Simulation summary

PBEsol gives ordered Sn1.5Ge0.5C in P6_3mc a V/N of 19.5 Å³ per atom.
PBE predicts that AgAl in R-3m (using the InAl cell parameters) has a computed band gap of 0.00 eV.
PET-OMat-S (machine-learned potential) predicts that CuO in P4_2/mmc (uniaxial strain ∥ [100]: +1%) has a V/N of 11.1 Å³ per atom. In the lab, unstrained CuO (C2/c) shows a volume of 9.85 Å³/atom (diffraction).
PBEsol gives Ge4P2BrI in Cm an average P-site bond length (6 nearest neighbors) of 2.664 Å.
r2SCAN gives Ti2SnO6 in C2 (remark: doubtful) a harmonic mean of the directional hole effective masses of 4.784 m_0.
r2SCAN gives KScTi2O6 in P4/mmm a V/N of 11.3 Å³ per atom.
HSE06@PBE gives an atomically thin sheet of InSe (+2% in-plane biaxial strain) a computed band gap of 2.34 eV.
PBE+D3(BJ) predicts that TaW2MoSe8 in Pmm2 (under biaxial strain of -1% in the (010) plane) has a maximum first-shell bond length around selenium of 2.572 Å and an out-of-plane strain ε_⊥ for the (010) orientation of 0.364 %.